Simulation summary

According to DD-r2SCANH+SOC, ordered CdSe0.6Te0.4 [Imm2] (-0.8% equibiaxial strain in (010)) has a calculated band gap of 1.45 eV. In the lab, CdSe0.6Te0.4 (hexagonal, P63mc) shows a band gap of 1.55 eV (film, optical absorption).
At the rSCAN level, NiCuSrP2 [I-4m2] shows a volume of 15.8 Å³/atom.
According to PBEsol, PtNiCuAl3 [Amm2] (remark: without LO-TO splitting) has a top optical phonon of 369 cm-1.
At the rev-vdW-DF2 level, NbW2CN2 [Imm2] (in the unit cell of Ta2NbCN2) shows a density of states within about 0.4 eV of the Fermi level of 0.379 states/eV per atom.
At the HSE06 level, ZrHf5O3 [P31m] shows a calculated band gap of 0.00 eV.
According to SevenNet-l3i5 (machine-learned potential), RuTaHf2 [P4/mmm] has a bulk modulus of 145 GPa.
At the r2SCAN level, NiAs-type AlP (at p = 2 GPa) shows a lattice constant a of 3.576 Å, a lattice constant c of 5.678 Å, a density of 3.061 g/cm³, a mean distance to the nearest neighbour of 2.506 Å, a shortest distance from Al to its first shell of neighbours of 2.506 Å and a longest distance from Al to its first shell of neighbours of 2.506 Å. Experimentally, AlP (cubic, F-43m) at ambient pressure has a density of 2.4 g/cm³ (300 K).
According to GFN1-xTB (tight binding), PtS [P42/m] (-1.5% uniaxial strain parallel to [110]) has a lowest optical phonon at the zone centre (negative if imaginary) of 59.40 cm⁻¹.
According to rVV10, ordered HfSSe0.5Te0.5 [P3m1] has a density of states within about 0.2 eV of the Fermi level of 0.255 states/eV per atom, a shear modulus (Hill average) of 21.27 GPa, a Young's modulus (Hill average) of 52.79 GPa, an elastic constant C11 of 101.3 GPa, an elastic constant C12 of 18.85 GPa and an elastic constant C13 of 12.34 GPa.
According to PET-OMAD-S (machine-learned potential), BeCd2ZnS4 [R3m] has a shear modulus (Hill average) of 24.12 GPa, a Young's modulus (Hill average) of 64.68 GPa, an elastic constant C11 of 95.45 GPa, an elastic constant C12 of 47.30 GPa, an elastic constant C13 of 47.47 GPa and an elastic constant C33 of 143.8 GPa.
At the PBEsol level, LaRu2B2 [Fddd] shows a density of states within about 0.2 eV of the Fermi level of 0.432 states/eV per atom, a shear modulus (Hill average) of 57.64 GPa, a Young's modulus (Hill average) of 156.4 GPa, a Poisson's ratio (Hill average) of 0.356, a longitudinal speed of sound in a polycrystal of 5.632 km/s and a transverse speed of sound in a polycrystal of 2.660 km/s.
According to LDA, Al3LaMg4 [P4/mmm] has an energy of formation of -0.11 eV/atom.
At the HSE06 level, Na2Te [P4/nmm] shows a volume of 29.9 Å³/atom. When Na2Te (Fm-3m) is measured, the volume is 32.60 Å³/atom (diffraction).
According to r2SCAN, Bi4Sc7Zr [I-42m] has a volume of 24.5 Å³/atom.
At the PBEsol level, NiK2Sr2O2Se2 [I4/mmm] shows a lowest optical phonon at the zone centre (negative if imaginary) of 69.15 cm⁻¹.
At the WC level, ordered ScTe0.5Se0.5 [P-6m2] (+4.5% uniaxial strain parallel to [0001]) shows a density of states within about 0.2 eV of the Fermi level of 0.843 states/eV per atom and a mean Fermi velocity of 2.795 10⁵ m/s.
According to MS-B86bl, CuPd5As [P4/mmm] has a calculated band gap of 0.00 eV.
According to HISS, hexagonal TiZnO3 has a calculated band gap of 5.53 eV. Experimentally, TiZnO3 (R-3) has a band gap of 3.1 eV.
At the r2SCAN level, ordered BeSnP0.5As1.5 [C2] (+3% equibiaxial strain in (001)) shows a lowest optical phonon at the zone centre (negative if imaginary) of 89.90 cm⁻¹.
According to PET-OMat-S (machine-learned potential), ordered Mg0.2Cd0.8S0.6Te0.4 [I-4m2] has a lowest optical phonon at the zone centre (negative if imaginary) of 33.92 cm⁻¹, a mean lattice thermal conductivity at 300 K of 4.879 W/(m K), a lattice thermal conductivity across the c axis at 300 K of 5.800 W/(m K) and a mean lattice thermal conductivity at 300 K with a single isotope of each element of 4.986 W/(m K).
At the revPBE0 level, Zn3Mg3S2Se4 [Cm] shows a calculated smallest direct gap of 3.781 eV.
At the PBEsol level, BeMg3SeTeS2 [Cm] (+1.6% uniaxial strain along [010], other dimensions held) shows an energy relative to the unstrained cell of 1.507 meV/atom and a uniaxial stress, positive in tension of 1.276 GPa.
According to r2SCAN, Cd2MgS3 [P3m1] (remark: without LO-TO splitting) has a top optical phonon of 375 cm-1.
At the r2SCAN level, Co2NiPt3Cu6 [C2/m] shows an energy of formation of 0.01 eV/atom.
According to r2SCAN, Cd2TiSe2S2 [Fmm2] (on the lattice of Cd2SnSe2S2) has a mean distance to the nearest neighbour of 2.394 Å and a mean distance from the Ti site to its 4 nearest neighbours of 2.339 Å.
According to rVV10, NiMn3Fe2 [C2/m] (remark: not the ground state; doubtful) has a net moment of 0.29 μB/atom.
At the HSEsol level, BiAl3InAs3 [Pm] shows a calculated band gap of 0.73 eV.
At the HSE06 level, Ti3MoRu2 [P4/mmm] shows a volume of 14.7 Å³/atom.
At the r2SCAN level, ordered ZnS0.4Se0.4Te0.2 [R3m] (under biaxial strain of +3% in the (10-10) plane, other dimensions fixed) shows a calculated band gap of 0.48 eV.
According to PET-OMat-S (machine-learned potential), ordered GaP0.8As0.2 [I-4] has a bulk modulus of 72 GPa.
At the rVV10 level, WSnS4 [P-6m2] shows a volume of 20.8 Å³/atom.
At the PET-OMAD-S (machine-learned potential) level, Ga2In2BAs5 [I-4m2] shows a shear modulus (Hill average) of 33.79 GPa, a Young's modulus (Hill average) of 86.87 GPa, an elastic constant C11 of 117.9 GPa, an elastic constant C12 of 30.43 GPa, an elastic constant C13 of 50.30 GPa and an elastic constant C33 of 110.3 GPa.